CsCuPo in P4/nmm / r2SCAN / lattice constant a 4.937 Å / lattice constant c 8.539 Å / density 6.470 g/cm³ / mean distance to the nearest neighbour 3.136 Å / mean distance from Cu to its 4 nearest neighbours 2.827 Å
MgY3C in Pm-3m / r2SCAN / lattice constant a 4.993 Å / density 4.042 g/cm³ / mean distance to the nearest neighbour 2.703 Å / shortest distance from Y to its first shell of neighbours 2.497 Å / longest distance from Y to its first shell of neighbours 2.497 Å
SnGeSi in C2/m / r2SCAN / lattice constant a 13.76 Å / lattice constant b 4.145 Å / lattice constant c 5.913 Å / density 4.771 g/cm³ / mean distance to the nearest neighbour 2.472 Å / β of the conventional cell 115.0 °
Na4BaAs2 in R-3m / r2SCAN / lattice constant a 4.994 Å / lattice constant c 26.20 Å / density 3.337 g/cm³ / mean distance to the nearest neighbour 3.017 Å
B4P2AsSb in Pmm2, 10 GPa / r2SCAN / lattice constant a 3.298 Å / lattice constant b 6.608 Å / lattice constant c 4.696 Å / density 4.897 g/cm³ / mean distance to the nearest neighbour 1.989 Å / shortest distance from P to its first shell of neighbours 1.949 Å
CsRbAgSb in Ama2 / HSE06 / lattice constant a 6.757 Å / lattice constant b 8.562 Å / lattice constant c 11.38 Å / density 4.521 g/cm³ / mean distance to the nearest neighbour 3.272 Å / mean distance from Rb to its 15 nearest neighbours 4.163 Å
MgYIr2Ga2 in P-3m1, (0001) plane strained biaxially by +2% / r2SCAN / lattice constant a 4.402 Å / lattice constant c 6.410 Å / density 9.832 g/cm³ / mean distance to the nearest neighbour 2.688 Å / shortest distance from Ir to its first shell of neighbours 2.549 Å / longest distance from Ir to its first shell of neighbours 2.807 Å
YCuIn5 in P4/mmm / r2SCAN / lattice constant a 4.676 Å / lattice constant c 7.411 Å / density 7.445 g/cm³ / mean distance to the nearest neighbour 2.898 Å
Li3NbO4 in I4/mmm, at 4.5 GPa / r2SCAN / lattice constant a 4.079 Å / lattice constant c 8.239 Å / density 4.305 g/cm³ / mean distance to the nearest neighbour 1.991 Å / shortest distance from Nb to its first shell of neighbours 1.907 Å / longest distance from Nb to its first shell of neighbours 2.040 Å
SrPb5S6 in C2/m, 1.5 GPa / HSE06 / lattice constant a 7.265 Å / lattice constant b 12.59 Å / lattice constant c 7.268 Å / density 6.975 g/cm³ / mean distance to the nearest neighbour 2.962 Å / mean distance from the S site to its 6 nearest neighbours 2.967 Å
Cd3In2GaP3Se3 in Cm, 2 GPa / HSE06 / lattice constant a 7.131 Å / lattice constant b 12.36 Å / lattice constant c 7.298 Å / density 5.278 g/cm³ / mean distance to the nearest neighbour 2.483 Å / shortest distance from Cd to its first shell of neighbours 2.514 Å
Ir4Ru in I4/m / r2SCAN / lattice constant a 6.058 Å / lattice constant c 3.830 Å / density 20.56 g/cm³ / mean distance to the nearest neighbour 2.696 Å / mean distance from Ru to its 12 nearest neighbours 2.705 Å
SrYAl4 in F-43m / r2SCAN / lattice constant a 8.037 Å / density 3.639 g/cm³ / mean distance to the nearest neighbour 2.998 Å / shortest distance from Al to its first shell of neighbours 2.830 Å / longest distance from Al to its first shell of neighbours 2.853 Å
GeBiTe3 in R-3, +4.5% uniaxial strain parallel to [1-100] / r2SCAN+D3(BJ) / lattice constant a 7.585 Å / lattice constant c 21.37 Å / density 6.415 g/cm³ / mean distance to the nearest neighbour 2.675 Å / shortest distance from Te to its first shell of neighbours 2.594 Å / longest distance from Te to its first shell of neighbours 2.604 Å
Sn2GeSi in Pmm2 / r2SCAN / lattice constant a 4.242 Å / lattice constant b 4.295 Å / lattice constant c 6.116 Å / density 5.040 g/cm³ / mean distance to the nearest neighbour 2.558 Å / shortest distance from Si to its first shell of neighbours 2.491 Å
Ca2CdO3 in Immm / r2SCAN / lattice constant a 3.377 Å / lattice constant b 4.768 Å / lattice constant c 10.04 Å / density 4.941 g/cm³ / mean distance to the nearest neighbour 2.373 Å
Cd4ZnS5 in R3m / r2SCAN / lattice constant a 4.078 Å / lattice constant c 50.37 Å / density 4.637 g/cm³ / mean distance to the nearest neighbour 2.479 Å
ScGe2SbTe5 in Cm / HSE06 / lattice constant a 13.45 Å / lattice constant b 5.989 Å / lattice constant c 9.428 Å / density 5.761 g/cm³ / mean distance to the nearest neighbour 2.791 Å / β of the conventional cell 133.9 °
HfTiO4 in I4_1md, +2.4% uniaxial strain parallel to [001] / HSE06 / lattice constant a 6.615 Å / lattice constant c 6.320 Å / density 6.974 g/cm³ / mean distance to the nearest neighbour 1.975 Å / shortest distance from O to its first shell of neighbours 1.933 Å / longest distance from O to its first shell of neighbours 2.102 Å; vs experiment: unstrained HfTiO4 (Pbcn): density = 7.21 g/cm³
BeSO4 in I-4, at 4.5 GPa / PBEsol / lattice constant a 4.262 Å / lattice constant c 6.922 Å / density 2.776 g/cm³ / mean distance to the nearest neighbour 1.501 Å / shortest distance from O to its first shell of neighbours 1.479 Å / longest distance from O to its first shell of neighbours 1.608 Å; vs experiment: BeSO4 (I-4) at ambient pressure: a = 4.49, c = 6.9 Å (diffraction), density = 2.44 g/cm³ (298 K)
BaGaAlSe4 in P4/nbm, (001) plane strained biaxially by -1.5% / HSE06 / lattice constant a 7.998 Å / lattice constant c 6.274 Å / density 4.551 g/cm³ / mean distance to the nearest neighbour 2.542 Å / shortest distance from Al to its first shell of neighbours 2.399 Å / longest distance from Al to its first shell of neighbours 2.399 Å
BeO in P6_3/m, 4.5 GPa / r2SCAN / lattice constant a 6.341 Å / lattice constant c 2.731 Å / density 2.621 g/cm³ / mean distance to the nearest neighbour 1.563 Å / shortest distance from O to its first shell of neighbours 1.563 Å / longest distance from O to its first shell of neighbours 1.728 Å; vs experiment: BeO (P63mc) at ambient pressure: density = 3.02 g/cm³ (theoretical density)
TaNi4 in I4/m / r2SCAN / lattice constant a 5.749 Å / lattice constant c 3.546 Å / density 11.78 g/cm³ / mean distance to the nearest neighbour 2.496 Å
ZnSnO3 in C2/m / r2SCAN / lattice constant a 12.83 Å / lattice constant b 3.226 Å / lattice constant c 6.079 Å / density 6.320 g/cm³ / mean distance to the nearest neighbour 1.959 Å / β of the conventional cell 104.2 °